Calculated properties

| crystal | symmetry | case | expt. | functional | remark | highest zone-center phonon frequency [cm-1] |
|---|---|---|---|---|---|---|
| Ti2AlAg | P4/mmm | - | - | MACE-MPA-0 (machine-learned potential) | without LO-TO splitting | 265 |
| tetragonal GaCd2LiS4 | I-42m | +3% biaxial strain in the (001) plane | - | HSE03 | without LO-TO splitting | 337 |
| Mg3CdZn2O6 | P3m1 | - | - | DFT (PBEsol) | without LO-TO splitting | 625 |
| Ga4C3 | R-3m | on the lattice of Al4C3 | - | r2SCAN meta-GGA | without LO-TO splitting | 807 |
| trigonal Hf2VS3Se3 | P3m1 | - | - | r2SCAN+rVV10 | without LO-TO splitting | 339 |
| monoclinic V2CaO6 | C2/m | - | highest zone-centre phonon 958 cm⁻¹ (powder, Raman spectroscopy) | DFT (PBEsol) | without LO-TO splitting | 998 |
| rutile TiO2 | - | - | highest zone-centre phonon 826 cm⁻¹ (rutile, single crystal, B2g mode) | CHGNet 0.3.0 (machine-learned potential) | without LO-TO splitting | 797 |
| trigonal Al2CuPt2 | P3m1 | - | - | EAM (force field) | without LO-TO splitting | 326 |
| rhombohedral SnRbP | R3m | - | - | PET-MAD-S 1.6 (machine-learned potential) | without LO-TO splitting | 293 |
| tetragonal In5ScN6 | P-4m2 | - | - | PET-OMat-S (machine-learned potential) | without LO-TO splitting | 585 |
| rhombohedral ZnHg3STe3 | R3m | +2.4% biaxial strain in the (11-20) plane, other dimensions held | - | r2SCAN meta-GGA | without LO-TO splitting | 250 |
| monoclinic Zn5Ge | C2/m | on the lattice of Pd5Ge | - | HSE06 hybrid DFT | without LO-TO splitting | 204 |
| trigonal GaCuSTe | P-3m1 | - | - | HSE06+D3(BJ) | without LO-TO splitting | 342 |
| rhombohedral Cs3TeO3F3 | R3 | - | - | DFT (PBEsol) | without LO-TO splitting | 742 |
| hexagonal Zn2AuAgZr2 | P-6m2 | at 7.5 GPa | - | HSE06 hybrid DFT | without LO-TO splitting | 251 |
| orthorhombic In2S | Cmcm | -4.5% biaxial strain in the (001) plane, other dimensions held | - | PET-OMat-S (machine-learned potential) | without LO-TO splitting | 194 |
| Ta2Mo3 | I4/mmm | - | - | r2SCAN meta-GGA | without LO-TO splitting | 267 |
| rhombohedral BeCs4Sb2 | R-3m | - | - | MACE-MPA-0 (machine-learned potential) | without LO-TO splitting | 754 |
| trigonal KCs2Br3 | P-3m1 | - | - | PET-MAD-S 1.6 (machine-learned potential) | without LO-TO splitting | 128 |
| tetragonal ZnAu2SiTe4 | I-4 | - | - | r2SCAN meta-GGA | without LO-TO splitting | 325 |
| cubic MgBa3O | Pm-3m | +2% biaxial strain in the (001) plane, other dimensions held | - | r2SCAN meta-GGA | without LO-TO splitting | 141 |
| monoclinic Pt5Ta | C2/m | +3% biaxial strain in the (001) plane | - | r2SCAN meta-GGA | without LO-TO splitting | 178 |
| tetragonal ZnLuNO | P4/mmm | - | - | DFT (PBEsol) | without LO-TO splitting | 564 |
| monoclinic CuLi5O4 | C2/m | -1% biaxial strain in the (100) plane | - | HSE06 hybrid DFT | without LO-TO splitting | 660 |
| Ag3PO4 | P-3m1 | - | - | r2SCAN+D3(BJ) | without LO-TO splitting | 1006 |
| Sn3Si5 | I-42m | - | - | DFT (PBEsol) | without LO-TO splitting | 450 |
| LaPtSn | P-6m2 | - | - | PET-MAD-S 1.6 (machine-learned potential) | without LO-TO splitting | 176 |
| monoclinic AuV2 | C2/m | -0.8% uniaxial strain along [001] | - | PET-OMat-S (machine-learned potential) | without LO-TO splitting | 282 |
| BaAu2SiSe2Te2 | C2 | on the lattice of BaAg2SiSe2Te2 | - | HSE12s | without LO-TO splitting | 408 |
| FeB-type MnB | Pnma | -1% biaxial strain in the (100) plane | - | r2SCAN meta-GGA | without LO-TO splitting | 800 |
| trigonal MnScCsCl6 | P312 | - | - | MACE-MPA-0 (machine-learned potential) | without LO-TO splitting | 279 |
| orthorhombic W4MoTa3 | Cmmm | - | - | PET-MAD-S 1.6 (machine-learned potential) | without LO-TO splitting | 196 |